| formula | space group | method | remark | result | observed |
|---|---|---|---|---|---|
| Sr₂RhAuC | P4/mmm | HSE06 | - | calculated band gap 0.00 eV | - |
| CaInPuCl₆ | P-31c | r2SCAN+U | - | mean Bader charge (Ca) 1.60 e; mean Bader charge (In) 0.85 e; mean Bader charge (Pu) 2.07 e; mean Bader charge (Cl) -0.75 e | - |
| Rb4PbP2Se8 | Ibam | r2SCAN+rVV10 | - | nearest neighbours (P–Se) 2.20 Å; nearest neighbours (Pb–Se) 3.19 Å; nearest neighbours (Rb–Se) 3.31 Å | - |
| Cs₂Li₄BiAs | Pmm2 | r2SCAN+rVV10 | - | electron mass (along b) 0.21 m_e; electron mass (along c) 0.22 m_e; electron mass (along a) 0.29 m_e | - |
| CuIn | C2/m | r2SCAN | - | resistivity times mean free path along worst axis 15.0 ×10⁻¹⁶ Ω m² | - |
| silver tetrafluoroaurate | Immm | r2SCAN+rVV10 | - | volume 15.5 Å³/atom | AgAuF4 (I4/mcm): volume 15.12 Å³/atom (diffraction) |
| ytterbium oxide hydroxide | Pnma | r2SCAN shifted to the HSE06 gap | - | refractive index at long wavelengths 1.71; electronic permittivity 2.92; refractive index at 589 nm 1.72; birefringence at long wavelengths 0.043; birefringence at 589 nm 0.045; Abbe number 70 | - |
| La3CoIn | R-3c | r2SCAN | - | mean Bader charge (La) 1.03 e; mean Bader charge (Co) -1.24 e; mean Bader charge (In) -1.86 e | - |
| Co₁₄NiPt | Amm2 | r2SCAN | - | sizes of spin moments (with spin-orbit coupling, Co) 1.93 μB; sizes of spin moments (with spin-orbit coupling, Ni) 0.78 μB; sizes of spin moments (with spin-orbit coupling, Pt) 0.41 μB; net spin moment (with spin-orbit coupling) 26.20 μB per formula unit | - |
| Zn₂TeSe | P3m1 | r2SCAN+rVV10 | - | elastic constant (C11) 95.1 GPa; elastic constant (C12) 43.6 GPa; elastic constant (C13) 32.9 GPa; elastic constant (C33) 116 GPa; elastic constant (C44) 21.6 GPa; elastic constant (C14) -0.8 GPa | - |
| Ra2CaReO6 | Fm-3m | r2SCAN | - | interband ε2 (3 eV) 0.48; interband ε2 (5 eV) 2.8 | - |
| Zr4ZnC2Sb | P-6m2 | r2SCAN | - | formation energy -0.74 eV/atom | - |
| C₁₀H₄O₄Pb | P-1 | r2SCAN+rVV10 | - | electron mass within layers 4.9 m_e; electron density of states mass 4.4 m_e; effective density of conduction states at 300 K 2.3e+20 per cm³; distance to the next conduction band 0.01 eV; hole mass 8.9 m_e; hole mass within layers 12 m_e | - |
| Pd5SnSb | P4/mmm | r2SCAN | - | reflectance (450 nm) 53 %; reflectance (550 nm) 64 %; reflectance (633 nm) 69 %; reflectance (650 nm) 69 % | - |
| AgPd(IO₃)₃ | P-1 | r2SCAN | - | mean Bader charge (Ag) 0.75 e; mean Bader charge (Pd) 0.98 e; mean Bader charge (I) 2.66 e; mean Bader charge (O) -1.08 e | - |
| Sc2Ti2O5S2 | I4/mmm | r2SCAN | - | field gradient Vzz (Sc) 0.26 ×10²¹ V/m²; field gradient's asymmetry (Sc) 0.00; quadrupole coupling size (Sc) 1.39 MHz; highest NQR line (Sc) 0.297 MHz; field gradient Vzz (Ti) 3.27 ×10²¹ V/m²; field gradient's asymmetry (Ti) 0.00 | - |
| Cr2AmF12 | P-1 | r2SCAN+U+rVV10 | - | electron density of states mass 18 m_e; effective density of conduction states at 300 K 1.9e+21 per cm³; distance to the next conduction band of its spin 0.40 eV; distance to the conduction bottom of the other spin 2.05 eV; hole mass 7.9 m_e; hole mass within layers 9.3 m_e | - |
| NaAgCl₄ | P2₁/c | r2SCAN+rVV10 shifted to the HSE06 gap | - | refractive index at 589 nm (along b) 2.81; refractive index at 589 nm (nearly perpendicular to the bc plane) 3.04; refractive index at 589 nm (at 7° from c) 3.34 | - |
| K₃Er₂BiTe₆ | C2/m | r2SCAN+rVV10 | 4f levels left out | energy above hull 3 meV/atom; density 5.64 g/cm³; formation energy with spin-orbit coupling -1.302 eV/atom | - |
| HfTi₃Bi | C2/m | r2SCAN | - | bulk modulus 98 GPa | - |
| Pd₅SnBi | P4/mmm | r2SCAN | - | formation energy -0.36 eV/atom | - |
| K₂MgMnF₆ | Fm-3m | HSE06 | - | calculated band gap 5.72 eV | - |
| Mn₆CoRh | P4/mmm | r2SCAN | - | mean interband ε2 from 800 to 2500 nm 27 | - |
| RbKCo₂Se₄ | C2 | r2SCAN+rVV10 | - | field gradient Vzz (Rb) 2.09 ×10²¹ V/m²; field gradient's asymmetry (Rb) 0.00; quadrupole coupling size (Rb) 6.73 MHz; highest NQR line (Rb) 3.37 MHz; field gradient Vzz (K) 0.63 ×10²¹ V/m²; field gradient's asymmetry (K) 0.49 | - |
| arsenic dioxide | Pnma | r2SCAN+rVV10 | - | hole mass (along a) 2.2 m_e; hole mass (along b) 3.5 m_e; hole mass (along c) 13 m_e | - |
| Mg₅AgIn₆ | Immm | r2SCAN | metallic, and in good metals electrons carry most of the heat | bulk over shear modulus 3.08; longitudinal sound speed 3.57 km/s; transverse sound speed 1.70 km/s; mean sound speed 1.91 km/s; Debye temperature 202 K; minimum lattice thermal conductivity 0.49 W/(m K) | - |
| Ni₄Rh₃Ir | C2/m | r2SCAN | - | magnetic moment 0.88 μB/atom | - |
| MoO2ICl | Cc | r2SCAN+rVV10 | - | calculated band gap 0.85 eV | - |
| Tl₂CuRhF₆ | Fm-3m | r2SCAN | - | electrons per atom (filled shells, Rh 4d) 7.3; band centre from the valence band top (filled shells, Rh 4d) -2.39 eV; electrons per atom (filled shells, F 2p) 5.6; band centre from the valence band top (filled shells, F 2p) -5.47 eV | - |
| MgRuRhSn | F-43m | r2SCAN | - | permittivity at 633 nm (ε1) 2.1; permittivity at 633 nm (ε2) 16 | - |
| YMgRu | P-62m | r2SCAN | - | mean Bader basin volume (Y) 16.5 Å³; mean Bader basin volume (Mg) 6.8 Å³; mean Bader basin volume (Ru) 37.5 Å³ | - |
| Fr₂CaBr₄ | I4/mmm | r2SCAN+rVV10 shifted to the HSE06 gap | - | refractive index at long wavelengths 1.71; electronic permittivity 2.91; refractive index at 589 nm 1.74; birefringence at long wavelengths 0.007; birefringence at 589 nm 0.007; Abbe number 36 | - |